DFT results

With GFN1-xTB (tight binding), we obtain for orthorhombic SnSi2Ge3 [Imm2] (-1% strain applied along the [001] axis) an energy relative to the unstrained cell of 0.489 meV/atom and a uniaxial stress, positive in tension of -0.635 GPa. With DFT-r2SCAN, we obtain for vacancy-ordered double perovskite cesium hafnium iodide (remark: doubtful) a hole mass (harmonic mean over directions) of 0.936 m_e. With DFT-PBEsol, we obtain for tetragonal PbCl2 (lead chloride) [P42/mnm] a volume of 32.6 Å³ per atom. Measurements on PbCl2 (Pnma) find a volume of 25.91 Å³/atom (diffraction). Calculations on trigonal Cu2InGaO4 [P-3m1] (+2.4% equibiaxial strain in (10-10), other strain components zero) with PET-OMat-S (machine-learned potential) (remark: without LO-TO splitting) yield a highest zone-center phonon of 624 cm⁻¹. Calculations on cubic CsPbBr3 [Pm-3m] with PET-OMAD-S (machine-learned potential) (remark: without LO-TO splitting) yield a highest zone-center phonon of 97 cm⁻¹. With GFN1-xTB (tight binding), we obtain for orthorhombic SiGeC14 [Imm2] (ε_biax = -0.75% in the (100) plane) an energy relative to the unstrained cell of 2.228 meV/atom and a mean in-plane stress, positive in tension of -6.796 GPa. Calculations on orthorhombic PdCoSn2 [Pnnm] with MACE-MPA-0 (machine-learned potential) yield a lowest optical phonon at the zone centre (negative if imaginary) of 33.19 cm⁻¹. Calculations on orthorhombic SiO2 (silica) [Cmcm] (ε_biax = +1% in the (100) plane) with DFT-r2SCAN yield a theoretical smallest direct gap of 6.148 eV. Experimentally, unstrained SiO2 (P42/mnm) has an optical gap of 8.75 eV (single crystal, 290 K, optical absorption threshold). Calculations on InGa2AlP4 [R3m] with DFT-PBE yield a formation energy of -0.40 eV per atom. With DFT (LDA), we obtain for cubic Laves phase NbCr2 (ε_biax = +2.4% in the (001) plane) a density of states within about 0.2 eV of the Fermi level of 1.071 states/eV per atom. Calculations on rhombohedral CaB2PtO6 [R-3] with DFT-PBE yield a density of 5.337 g/cm³, a mean distance to the nearest neighbour of 1.551 Å, a lattice constant a of 4.843 Å, a lattice constant c of 16.21 Å and a mean distance from the Pt site to its 6 nearest neighbours of 2.034 Å. With PBE+D3(BJ), we obtain for monoclinic Cd3HgSe4 [Pm] a volume of 29.0 Å³ per atom.